DFT results

When tetragonal MgHg<sub>4</sub>Se<sub>5</sub> [I-4] is calculated with MACE-MPA-0 (machine-learned potential) (remark: without LO-TO splitting), the highest Γ-point phonon frequency is 241 cm-1.
We ran HSE12s+SOC on tetragonal SrCaPd<sub>2</sub>Si<sub>2</sub> [P4mm] and found that its calculated band-gap energy is 0.0 eV.
When BaGa2Ge2 [I4/mmm] (on the lattice of BaSn2Ge2) is calculated with LDA, the density of electronic states g(E) within roughly 0.2 eV on either side of the Fermi level is 0.602 states/eV per atom.
We ran PBEsol on cubic AlVO<sub>4</sub> [F-43m] and found that its average volume per atom is 21 Å³ per atom.
We ran HSE06 on La3N2S [P-3m1] and found that its average volume per atom is 21 Å³ per atom.
Measurements on Ge3N4 (Fd-3m) find a highest zone-centre phonon of 856 cm⁻¹ (powder, Raman spectroscopy). When β-Ge<sub>3</sub>N<sub>4</sub> [P6<sub>3</sub>/m] is calculated with r²SCAN (remark: without LO-TO splitting), the highest Γ-point phonon frequency is 916 cm-1.
We ran WC on rhombohedral CsNa<sub>2</sub>BiBr<sub>6</sub> [R3] (+1.2% biaxial strain in the (0001) plane) and found that its energy relative to the unstrained structure is 0.655 meV per atom and its average in-plane stress (σ<sub>xx</sub> + σ<sub>yy</sub>)/2 (tensile > 0) is 0.239 GPa.
When MnGa4 [Im-3m] (-1% biaxial strain in the (111) plane) is calculated with PBEsol, the net magnetic moment μ is 0.0 μB/atom.